First-principles data

Q: What does SCAN give for a nanosheet of monoclinic BiSb3Se4Te2 (space group #6) (layer count 1) (remark: doubtful: it includes the strain energy of another functional's geometry)?
A: The ΔH_f is -0.2 eV per atom.

Q: What does PBE give for the (101) surface of tetragonal CuO (space group #131) (5.1 Å thick layer)?
A: The surface energy per unit area is 0.4 J m-2.

Q: What does MACE-MPA-0 (machine-learned potential) give for the (001) surface of orthorhombic Pd3Ti2 (space group #63) (6.9 Å thick layer)?
A: The surface energy per unit area is 1.4 J m-2.

Q: What does PBE+D3(BJ) give for a nanosheet of 3R-MoSSe (space group #160) (layer count 1) (remark: doubtful)?
A: The E_vac − E_CBM is 4.3 eV.

Task: estimate the PBE+D3(BJ) result for the (11-20) surface of rhombohedral AlGaSb2 (space group #160) (6.5 Å thick layer).
Answer: E_vac − E_F 4.8 eV

Task: estimate the r2SCAN result for a vanadium substitutional on W in orthorhombic WHfO4 (space group #65) (1 of 4 replaced).
Answer: density of states within about 0.4 eV of the Fermi energy 0.651 states/eV per atom

Task: estimate the PBE result for orthorhombic tridymite (SiO2) (space group C2221).
Answer: cell length a 5.042 Å, length of lattice vector b 8.897 Å, unit cell dimension c 8.397 Å, density ρ 2.119 g cm⁻³, mean NN distance 1.620 Å and shortest interatomic distance 1.616 Å
Experiment gives it a = 5.034, b = 8.755, c = 8.212 Å (diffraction, on the paper's own axes) and a density of 2.26 g/cm³ (α-tridymite, natural mineral).

Q: What does PET-MAD-S 1.6 (machine-learned potential) give for cubic W3NbC4 (space group #221)?
A: The ΔH_f is 0.0 eV per atom.

Task: estimate the r2SCAN result for the (010) surface of orthorhombic WGeSi (space group #63) (4.0 Å thick layer) (remark: doubtful).
Answer: density of states within about 0.2 eV of the Fermi energy 0.379 states/eV per atom

Q: What does PBE0@PBE give for the (11-20) surface of α-GeTe (12.7 Å thick layer)?
A: The valence band maximum below the vacuum level is 5.3 eV.

Q: What does PBEsol give for a neutral N vacancy (site 3 of 3) in Hf3Zr3CN5 (space group P2/m) (24-atom cell)?
A: The density of states within about 0.4 eV of the Fermi energy is 0.300 states/eV per atom.

Task: estimate the PBE result for a sheet of ZrTaSe4 (remark: doubtful).
Answer: density of states within about 0.4 eV of the Fermi energy 0.415 states/eV per atom

Q: What does rigid-ion Morse (force field) give for tetragonal Sn3ZrSr4O12 (space group #83) (remark: doubtful: the cell and its end members may not have kept one structure)?
A: The ΔE_mix vs. I4/mcm SrSnO3 and I4/mcm SrZrO3 is 0.950 meV/atom.

Q: What does r2SCAN give for a neutral W-on-Ti antisite (WTi) in hexagonal W2TiCN2 (space group #187) (24-atom supercell, elemental reference states)?
A: The formation energy is 2.4 eV.

Q: What does PBEsol give for monoclinic ZnCdMg4O6 (space group #10)?
A: The calculated max. energy gap near E_F is 2.412 eV and the calculated E_LUMO − E_HOMO is 2.412 eV.

Task: estimate the optB88-vdW result for the (100) surface of tetragonal Ag3In (space group #139) (4.2 Å thick layer).
Answer: calculated band-gap energy 0.0 eV

Q: What does LDA+U give for the (001) surface of monoclinic FeAs4 (space group #15) (20.7 Å thick layer) (remark: doubtful: it includes the strain energy of another functional's geometry)?
A: The surface energy per unit area is 1.0 J m-2.

Task: estimate the MACE-MPA-0 (machine-learned potential) result for monoclinic ZnSnMg6O8 (space group #12).
Answer: bulk modulus B 139 GPa

Task: estimate the PW91 result for rhombohedral In3ScO6 (space group #146).
Answer: calculated band-gap energy 2.1 eV

Q: What does r2SCAN+rVV10 give for neutral interstitial F (F_i) in rhombohedral HgCdS2 (space group #160) (calculated in a cell of 28 atoms)?
A: The calculated max. energy gap near E_F is 0.641 eV and the calculated E_LUMO − E_HOMO is 0.000 eV.

Q: What does LDA give for the (110) surface of zinc blende GaN (11.1 Å thick layer) (remark: doubtful: it includes the strain energy of another functional's geometry)?
A: The surface energy per unit area is 2.3 J m-2.

Task: estimate the r2SCAN result for a C substitutional on N (CN) in rhombohedral W2MoN3 (space group #155) (1 of 12 replaced).
Answer: ΔE_sub -0.4 eV

Task: estimate the PBEsol result for the (11-20) surface of trigonal Sn4C3Ge (space group #156) (9.4 Å thick layer).
Answer: valence band maximum below the vacuum level 4.4 eV

Q: What does r2SCAN+rVV10 give for the (110) surface of tetragonal TiHf2C3 (space group #139) (9.1 Å thick layer)?
A: The surface energy per unit area is 2.1 J m-2.

Task: estimate the PBEsol result for a neutral Ge vacancy (next to 2 Ge, 1 Si and 1 Sn) in Sn3Ge4Si3 (space group P1) (30-atom cell, from the pure elements) (remark: doubtful: a label or description may not fit the structure that was computed).
Answer: formation energy 1.6 eV

Task: estimate the PET-MAD-S 1.6 (machine-learned potential) result for the (11-20) surface of InGa3Sb4 (space group R3m) (8.9 Å film).
Answer: surface energy per unit area 0.5 J m-2

Task: estimate the HSE06@PBE result for a nanosheet of Ga6TeS5 (remark: doubtful).
Answer: valence band maximum below the vacuum level 6.7 eV

Q: What does PBEsol give for the (001) surface of valentinite (Sb2O3) (10.8 Å thick layer)?
A: The surface energy per unit area is 0.8 J m-2.

Q: What does PBEsol give for orthorhombic Ti2GeO6 (space group #21)?
A: The cell volume per atom is 19 Å³ per atom.

Q: What does PET-OMat-S (machine-learned potential) give for HgTe (space group F-43m)?
A: The longitudinal acoustic velocity (polycrystalline average) is 2.840 km/s, the transverse acoustic velocity v_T in polycrystalline form is 1.547 km/s and the Debye temperature derived from elastic moduli is 154.1 K.
Experiment gives it a longitudinal speed of sound of 2.76 km/s (298 K) and a Debye temperature of 147.5 K.

Q: What does PBEsol give for a neutral Sc vacancy (site 2 of 3) in Sc5InN6 (space group P2/m) (24-atom cell) (remark: doubtful)?
A: The net spin magnetisation per cell is 0.233 Bohr magnetons and the maximum spin magnetic moment on a single atom is 0.056 Bohr magnetons.

Q: What does HSE06 give for ferroelectric NbLiO3?
A: The calculated band-gap energy is 4.9 eV.
Measurements on NbLiO3 (R3c) find an optical gap of 3.85 eV (single crystal, congruent composition, absorption edge at 322 nm).